r²SCAN+SOC gives Al4NP3 (Cm, no. 8) a theoretical largest Eg near the Fermi energy of 0.925 eV and a theoretical gap between the highest occupied and lowest unoccupied levels of 0.925 eV. revPBE0 predicts that Cu2NaH2Se2O10 (C2/m, no. 12) (remark: doubtful) has a theoretical largest Eg near the Fermi energy of 1.562 eV. r²SCAN+rVV10 predicts that a neutral magnesium vacancy (site 3 of 3) in Zn2CdMg3Se6 (Cm, no. 8) (cell size N_atoms = 36) has a theoretical largest Eg near the Fermi energy of 1.904 eV and a theoretical gap between the highest occupied and lowest unoccupied levels of 0.000 eV. B1WC predicts that AlGaPSb (P2/m, no. 10) (remark: doubtful) has a theoretical largest Eg near the Fermi energy of 0.537 eV and a theoretical gap between the highest occupied and lowest unoccupied levels of 0.537 eV. r2SCAN predicts that a neutral oxygen vacancy (next to 1 B and 1 P) in stillwellite-type SrBPO5 (cell size N_atoms = 24) has a theoretical largest Eg near the Fermi energy of 5.671 eV and a theoretical gap between the highest occupied and lowest unoccupied levels of 5.671 eV. r²SCAN+rVV10 predicts that a neutral gallium vacancy in Al4GaInSb6 (Pm, no. 6) (cell size N_atoms = 48) has a theoretical largest Eg near the Fermi energy of 0.885 eV and a theoretical gap between the highest occupied and lowest unoccupied levels of 0.000 eV. r2SCAN predicts that a neutral oxygen vacancy (3-fold site) in Ru2CaBaO8 (R-3, no. 148) (cell size N_atoms = 36) has a theoretical largest Eg near the Fermi energy of 1.036 eV and a theoretical gap between the highest occupied and lowest unoccupied levels of 1.036 eV. HSE06 predicts that UY6O12 (R-3, no. 148) has a theoretical largest Eg near the Fermi energy of 3.772 eV and a theoretical gap between the highest occupied and lowest unoccupied levels of 3.772 eV. HSEsol predicts that Ga5InP6 (P-4m2, no. 115) has a theoretical largest Eg near the Fermi energy of 2.087 eV and a theoretical gap between the highest occupied and lowest unoccupied levels of 2.087 eV. HSE06 gives a thallium-on-indium substitution in InSrP (P3m1, no. 156) (on 1 of 9 sublattice sites) a theoretical largest Eg near the Fermi energy of 0.960 eV and a theoretical gap between the highest occupied and lowest unoccupied levels of 0.960 eV. HSE06 predicts that In2CuAsTe2 (I-4m2, no. 119) has a theoretical largest Eg near the Fermi energy of 0.574 eV and a theoretical gap between the highest occupied and lowest unoccupied levels of 0.574 eV. As measured, CdGeAs2 (I-42d) has a band gap of 0.53 eV. HSE06 predicts that chalcopyrite CdGeAs2 has a theoretical largest Eg near the Fermi energy of 0.444 eV and a theoretical gap between the highest occupied and lowest unoccupied levels of 0.444 eV. PBEsol predicts that a sheet of HfZr2S3Se3 has a theoretical largest Eg near the Fermi energy of 0.582 eV and a theoretical gap between the highest occupied and lowest unoccupied levels of 0.582 eV. r2SCAN gives an oxygen-on-nitrogen substitution (next to 2 In, 2 Sc and 2 Y) in In3Sc3Y2N8 (P-4m2, no. 115) (on 1 of 16 sublattice sites) a theoretical largest Eg near the Fermi energy of 0.531 eV and a theoretical gap between the highest occupied and lowest unoccupied levels of 0.000 eV. In the lab, undoped YTaO4 (C2/c) shows a band gap of 5.0 eV (transmittance). HSE06 gives Ir substituting for Ta in M-YTaO4 (C2/c) (1 in 4) a theoretical largest Eg near the Fermi energy of 1.610 eV, a theoretical gap between the highest occupied and lowest unoccupied levels of 1.610 eV, a total spin magnetic moment of the cell of 2 Bohr magnetons and a largest single-site spin moment (m_max) of 0.944 Bohr magnetons. Measurements on undoped Sc2S3 (Fddd) find a band gap of 2.8 eV. r2SCAN gives a silicon-on-sulfur substitution (site 2 of 2) in Sc2S3 (Fddd, no. 70) (on 1 of 24 sublattice sites) a theoretical largest Eg near the Fermi energy of 0.501 eV and a theoretical gap between the highest occupied and lowest unoccupied levels of 0.501 eV. HSE06 gives a neutral indium-on-aluminum antisite in Al2Ga2InN5 (Imm2, no. 44) (cell size N_atoms = 30) a theoretical largest Eg near the Fermi energy of 2.855 eV and a theoretical gap between the highest occupied and lowest unoccupied levels of 2.855 eV. HSE06 gives Y substituting for In in In6GaN7 (R-3) (1 in 12) a theoretical largest Eg near the Fermi energy of 1.380 eV and a theoretical gap between the highest occupied and lowest unoccupied levels of 1.380 eV. HISS predicts that a neutral zinc vacancy in a sheet of ZnPbTe2 (cell size N_atoms = 36) has a theoretical largest Eg near the Fermi energy of 1.991 eV and a largest single-site spin moment (m_max) of 0.156 Bohr magnetons. HSE06 gives KNaTl2Br4 (P2/m) a theoretical largest Eg near the Fermi energy of 3.868 eV and a theoretical gap between the highest occupied and lowest unoccupied levels of 3.868 eV. Experimentally, undoped Zr3N4 (cubic (c-Zr3N4), I-43d) has a band gap of 1.6 eV. HSE06 gives a calcium-on-zirconium substitution in c-Zr3N4 (I-43d, no. 220) (on 1 of 12 sublattice sites) a theoretical largest Eg near the Fermi energy of 1.667 eV and a theoretical gap between the highest occupied and lowest unoccupied levels of 0.000 eV. HSE06 gives K4AuCl3 (Pm-3m) a theoretical largest Eg near the Fermi energy of 4.429 eV and a theoretical gap between the highest occupied and lowest unoccupied levels of 4.429 eV. DSH gives a neutral fluorine vacancy (site 2 of 3) in AuMgF5 (P-1, no. 2) (cell size N_atoms = 28) (remark: doubtful) a theoretical largest Eg near the Fermi energy of 6.231 eV. r2SCAN gives a neutral phosphorus vacancy (site 5 of 8) in ordered Ga0.625Al0.375P (Cm, no. 8) (cell size N_atoms = 32) a theoretical largest Eg near the Fermi energy of 0.441 eV and a theoretical gap between the highest occupied and lowest unoccupied levels of 0.000 eV. B1WC gives a manganese-on-rhodium substitution in RhAgCaH6 (F-43m, no. 216) (on 1 of 4 sublattice sites) (remark: doubtful) a theoretical largest Eg near the Fermi energy of 2.076 eV. HSE06+D3(BJ) predicts that SnHfS3Se (P-1, no. 2) has a theoretical largest Eg near the Fermi energy of 1.201 eV and a theoretical gap between the highest occupied and lowest unoccupied levels of 1.201 eV. r2SCAN predicts that Pb substituting for La (site 2 of 2) in NaLa2NbO6 (R3) (1 in 6) has a theoretical largest Eg near the Fermi energy of 2.793 eV and a theoretical gap between the highest occupied and lowest unoccupied levels of 0.344 eV. HSE06 gives In2MgGeN4 (I-42m, no. 121) a theoretical largest Eg near the Fermi energy of 1.954 eV and a theoretical gap between the highest occupied and lowest unoccupied levels of 1.954 eV. PBEsol gives a gadolinium-on-lanthanum substitution in LaNa2O6I (R-3, no. 148) (on 1 of 7 sublattice sites) a theoretical largest Eg near the Fermi energy of 2.613 eV and a theoretical gap between the highest occupied and lowest unoccupied levels of 2.613 eV. HSE06 predicts that S substituting for Br (2-fold site) in Ag2PbBr4 (C2/m) (1 in 16) has a theoretical largest Eg near the Fermi energy of 2.975 eV and a theoretical gap between the highest occupied and lowest unoccupied levels of 0.000 eV. PBEsol predicts that a strontium-on-potassium substitution in AuKH3 (I4/mmm, no. 139) (on 1 of 8 sublattice sites) has a theoretical largest Eg near the Fermi energy of 0.594 eV and a theoretical gap between the highest occupied and lowest unoccupied levels of 0.000 eV. In experiments on GaTe0.5Se0.5 (alloy, monoclinic, C2/m), the band gap is 1.8 eV (nanostructure, photoluminescence). HSE06+D3(BJ) gives a neutral gallium vacancy (next to 1 Ga and 3 Se) in ordered GaTe0.5Se0.5 (P-6m2, no. 187) (cell size N_atoms = 32) a theoretical largest Eg near the Fermi energy of 0.524 eV and a theoretical gap between the highest occupied and lowest unoccupied levels of 0.000 eV.